DFT results

calcium gallate (CaGa2O4) in Pna2_1 by r²SCAN+D4 => cell volume per atom 12.9 Å³/atom; vs experiment: volume 12.69 Å³/atom (diffraction)
AuBe5-type Ni5Zr in F-43m by r²SCAN+D3 => cell volume per atom 12.1 Å³/atom
CoGa2O4 in Imma by vdW-DF2 => cell volume per atom 11.2 Å³/atom
B3Ba6BiS12 in P2_1/c by optB88-vdW => cell volume per atom 25.6 Å³/atom; vs experiment: volume 25.68 Å³/atom (293 K, diffraction)
Ru3Sn7 in Im-3m by DFT (r2SCAN) => cell volume per atom 20.7 Å³/atom; vs experiment: volume 20.46 Å³/atom (293 K, diffraction)
CsCl-type ammonium chloride in P-43m by PBE+D3 => cell volume per atom 9.2 Å³/atom
chalcopyrite AgGaSe2 in I-42d by SCAN => cell volume per atom 24.7 Å³/atom; vs experiment: volume 24.26 Å³/atom (diffraction)
covellite copper(II) sulfide in P6_3/mmc by optB88-vdW => cell volume per atom 17.3 Å³/atom; vs experiment: volume 17.01 Å³/atom (diffraction)